DFT results

| crystal | space group | system | experiment | method | remark | result |
|---|---|---|---|---|---|---|
| CoCu | P-6m2 | - | - | DFT-PBE | - | atomic volume 11.6 Å^3/atom |
| TaFeBi | F-43m | - | - | DFT-r2SCAN | - | me* 0.38 m_e |
| antimony triselenide (Sb2Se3) | - | 2D sheet | - | DFT (LDA) | - | E_vac − E_CBM 4.63 eV |
| bcc palladium | - | - | Pd (Fm-3m): volume 14.75 Å³/atom (diffraction) | PET-MAD-S 1.6 (machine-learned potential) | - | atomic volume 15.1 Å^3/atom |
| CuZnO2 | Pmma | (110) face, 6.0 Å film | - | r2SCAN+D3(BJ)-ATM | - | E_vac − EF 4.44 eV |
| tantalum (Ta) | Im-3m | - | volume 18.01 Å³/atom (diffraction) | DFT-PBE | - | atomic volume 18.3 Å^3/atom |
| Ga5P2As3 | R3m | - | - | DFT-PBE | - | cell parameter a 3.996 Å; lattice parameter c 48.94 Å; D_calc 4.676 g cm⁻³; mean nearest-neighbour (NN) spacing 2.429 Å; shortest interatomic contact 2.388 Å |
| CeFeCoGe2 | I-4m2 | (100) face, 8.0 Å film | - | DFT-PBEsol | doubtful | mean nearest-neighbour (NN) spacing 2.322 Å; geometric slab thickness excluding atomic radii 6.513 Å; shortest interatomic contact 2.247 Å |